InPS4 in I-4 by DFT-HSE06 => calculated smallest direct band-gap energy E_g,dir 3.61 eV; vs experimental value: band gap = 3.44 eV
Nb2IrZn2Ga in C2/m by DFT-r2SCAN => heat of formation -0.3 eV atom⁻¹